Simulation summary

crystal & symmetry & case & functional & remark & highest phonon wavenumber at q = 0 (without LO–TO splitting) [cm-1] & experiment \\
\hline
YScIn2N4 & Pmmm & +2% uniaxial strain along [001] & PET-MAD-S 1.6 (machine-learned potential) & without LO-TO splitting & 568 & - \\
BiSbSe3 & - & sheet & MACE-MPA-0 (machine-learned potential) & without LO-TO splitting & 213 & - \\
TaSc$_{2}$KO$_{6}$ & P4mm, #99 & - & MACE-MPA-0 (machine-learned potential) & without LO-TO splitting & 759 & - \\
SiGe & P-3m1 & +1.2% biaxial strain in the (0001) plane & GFN1-xTB (tight binding) & without LO-TO splitting & 408 & Si0.5Ge0.5 (diamond-type random alloy, Fd-3m): highest zone-centre phonon = 490 cm⁻¹ (film, 300 K, Raman scattering) \\
WZ aluminum arsenide & - & using the GaAs cell parameters & PET-OMAD-S (machine-learned potential) & without LO-TO splitting & 357 & unstrained AlAs (zinc blende, F-43m): highest zone-centre phonon = 363 cm⁻¹ (Raman) \\
hexagonal close-packed aluminum & - & under biaxial strain of -1.6% in the (0001) plane & MEAM (force field) & without LO-TO splitting & 291 & - \\
ZnCd$_{6}$STe$_{6}$ & Cm, #8 & - & PET-OMat-S+D3(BJ) (machine-learned potential) & without LO-TO splitting & 261 & - \\
PbMgK$_{2}$O$_{4}$ & F$\bar{4}$3m, #216 & - & MACE-MPA-0 (machine-learned potential) & without LO-TO splitting & 780 & - \\
PbSi$_{3}$C$_{2}$Ge$_{2}$ & Pm, #6 & - & PET-OMat-S (machine-learned potential) & without LO-TO splitting & 851 & - \\
B1 lanthanum phosphide & - & under biaxial strain of +2.4% in the (001) plane & PET-OMat-S (machine-learned potential) & without LO-TO splitting & 173 & - \\
WC-type niobium nitride & - & - & MACE-MPA-0 (machine-learned potential) & without LO-TO splitting & 547 & - \\
SnMgGe$_{2}$Sb$_{4}$ & Cm, #8 & - & PET-MAD-S 1.6 (machine-learned potential) & without LO-TO splitting & 223 & - \\
vanadium disulfide (VS$_{2}$) & P$\bar{3}$m1, #164 & under biaxial strain of +3.6% in the (0001) plane & PBE+D3(BJ) & without LO-TO splitting & 404 & unstrained VS2 (P-3m1): highest zone-centre phonon = 390 cm⁻¹ (powder, 5 K, far-infrared absorption in a CsI pellet) \\
GaScCu$_{2}$O$_{4}$ & P$\bar{3}$m1, #164 & - & MACE-MPA-0 (machine-learned potential) & without LO-TO splitting & 680 & - \\
ruthenium diboride (RuB$_{2}$) & Pmmn, #59 & -1% [001] uniaxial strain & MACE-MPA-0 (machine-learned potential) & without LO-TO splitting & 677 & - \\
Ni$_{3}$IrSi$_{8}$ & R$\bar{3}$m, #166 & - & MACE-MPA-0 (machine-learned potential) & without LO-TO splitting & 333 & - \\
Rh$_{3}$Th & Pm$\bar{3}$m, #221 & - & GGA-PBEsol & without LO-TO splitting & 181 & - \\
NaYOS & Pmm2 & - & GGA-PBEsol & without LO-TO splitting & 437 & - \\
marcasite FeTe2 & Pnnm & -3% uniaxial strain along [010] & GGA-PBE & without LO-TO splitting & 281 & - \\
ordered Ga$_{0.75}$In$_{0.25}$Sb & P3m1, #156 & - & r²SCAN & without LO-TO splitting & 217 & - \\
tetragonal thallium monoselenide & - & - & vdW-DF-C09 & without LO-TO splitting & 189 & - \\
ordered HfS$_{0.25}$Se$_{1.5}$Te$_{0.25}$ & Pm, #6 & - & PET-MAD-S 1.6+D3(BJ) (machine-learned potential) & without LO-TO splitting & 287 & - \\
vacancy-ordered double perovskite cesium hexachlorostannate & - & - & GGA-PBEsol & without LO-TO splitting & 292 & highest zone-centre phonon = 308 cm⁻¹ (vacancy-ordered double perovskite, powder, Raman spectroscopy) \\
SiC & Pmma & - & LDA & without LO-TO splitting & 1102 & SiC (3-layer polytype, F-43m): highest zone-centre phonon = 795 cm⁻¹ (Raman) \\